DFT results

PBEsol+D3(BJ) gives delafossite LaCuO2 in R-3m a calculated Eg of 2.48 eV.
DD-PBE0 predicts that BaClI in #12 has a calculated Eg of 6.59 eV.
HSEsol gives Ge5Si10C in P3m1 a calculated Eg of 0.00 eV.
PBEsol0 predicts that PN₂Cl₅ in #1 has a calculated Eg of 5.15 eV.
GGA-PBEsol gives Rb3KCu2As2 in Pm a calculated Eg of 1.04 eV.
PBEsol+D3 predicts that Cs₃PSeS₂ in #9 has a calculated Eg of 2.35 eV.
HSE06 hybrid DFT gives Lu5Se4P in I4/mmm a calculated Eg of 0.00 eV.
r2SCANh gives Ag2Mo2O7 in P-1 (+2% biaxial strain in the (100) plane) a calculated Eg of 3.15 eV. As measured, unstrained Ag2Mo2O7 (P-1) has a band gap of 2.63 eV (diffuse reflectance).
LAK gives ordered Hg₀.₅Cd₀.₅Se₀.₂₅Te₀.₇₅ in #156 a calculated Eg of 0.00 eV.
r2SCANh predicts that SnBr3 in R-3 has a calculated Eg of 3.28 eV.
DFT-LDA predicts that NbMo₃Se₇Te in #156 has a calculated Eg of 0.00 eV.
HSE06 hybrid DFT predicts that BaTiS₃ (barium titanium sulfide) in #156 has a calculated Eg of 1.47 eV. Experiment gives BaTiS3 (quasi-1D hexagonal, P63cm) a band gap of 0.28 eV (optical absorption).
TASK gives Ag₂O (silver(I) oxide) in #227 a calculated Eg of 1.91 eV. In experiments on Ag2O (Pn-3m), the band gap is 1.2 eV (300 K).
HSE03 gives Zr₂MoSi₂ in #12 a calculated Eg of 0.00 eV.
SOGGA11 gives keatite (silica) in #96 (+3.6% shear strain between [001] and [110]) a calculated Eg of 6.48 eV. In experiments on unstrained SiO2 (phase not stated), the band gap is 9.0 eV (indirect).
HSE06 hybrid DFT predicts that NiCuAl₂ in #123 (-1% biaxial strain in the (001) plane) has a calculated Eg of 0.00 eV.